Compound	Space group	System	Theory	Result	experiment
MgLiKO2	#12	-	DD-RSH-CAM	theoretical smallest direct gap 7.420 eV	-
SnZrS3Se	#12	-	mBEEF	theoretical smallest direct gap 0.468 eV	-
InGeTe3	#162	-	HSE06+D3(BJ)	theoretical smallest direct gap 0.922 eV	-
Ca2MgSe3	P-3m1	on the lattice of Ca2MgS3	WC	theoretical smallest direct gap 2.810 eV	-
Cd2GeSe4	I-4	-	RS-DDH	theoretical smallest direct gap 1.960 eV	-
ordered LiSe0.75S0.25	#156	under +1.8% shear between [0001] and [11-20]	HSE06 hybrid DFT	theoretical smallest direct gap 1.334 eV; strain energy per atom 0.125 meV per atom; τ_shear 0.150 GPa	-
Ga2ZnSrO5	#5	-	GW (G0W0 from r2SCAN)	theoretical smallest direct gap 3.771 eV	-
InIrZrMg	#216	+3% [110] uniaxial strain, lateral dimensions fixed	HSE06 hybrid DFT	theoretical smallest direct gap 1.732 eV	-
Ag2CO3	#11	at 8 GPa	DFT (PBEsol)	theoretical smallest direct gap 1.233 eV	-
LiTaOsSi	F-43m	-	HSE06 hybrid DFT	theoretical smallest direct gap 2.363 eV	-
MgCuP	F-43m	-	PBE0	theoretical smallest direct gap 2.523 eV	-
ZrSn2GeO8	I-4	-	PBEsol0	theoretical smallest direct gap 5.005 eV	-
ordered Sr3Si0.5Ge0.5O	#44	at 0.5 GPa	revPBE0	theoretical smallest direct gap 1.278 eV	-
CuBS2	#122	under uniaxial strain of +4.5% in the [001] direction	AK13	theoretical smallest direct gap 2.599 eV	unstrained CuBS2 (I-42d): band gap = 3.61 eV (powder, UV-Vis diffuse reflectance)
TlHCl2	#166	-	HSE06 hybrid DFT	theoretical smallest direct gap 5.060 eV	-
MgSeO4	#63	-	DFT (PBEsol)	theoretical smallest direct gap 3.080 eV	-
HfS3	#11	under uniaxial strain of +3% in the [010] direction	LDA (VWN)	theoretical smallest direct gap 1.084 eV	HfS3 (monoclinic ZrSe3-type, P21/m): smallest direct gap = 2.3 eV (nanostructure, UV-vis-NIR absorption)
AlIn5N6	#25	-	HSE06 hybrid DFT	theoretical smallest direct gap 0.945 eV	-
InYCO	#166	-	r2SCAN meta-GGA	theoretical smallest direct gap 0.772 eV	-
InGa2AlAs4	Pmm2	+1.6% biaxial strain in the (100) plane	DFT (PBEsol)	theoretical smallest direct gap 0.183 eV	-
ScKFr2I6	#225	-	HISS	theoretical smallest direct gap 4.032 eV	-
ordered GaP0.2As0.6Sb0.2	#160	-	HSE06 hybrid DFT	theoretical smallest direct gap 0.456 eV	-
NbLaO4	#88	under uniaxial strain of -3% in the [001] direction	GW (G0W0 from HSE06)	theoretical smallest direct gap 6.407 eV	unstrained NbLaO4 (monoclinic fergusonite, C2/c): band gap = 4.35 eV (powder, UV-vis diffuse reflectance)
IrPSe	#31	at the lattice parameters of IrPTe	HSE06 hybrid DFT	theoretical smallest direct gap 2.115 eV	-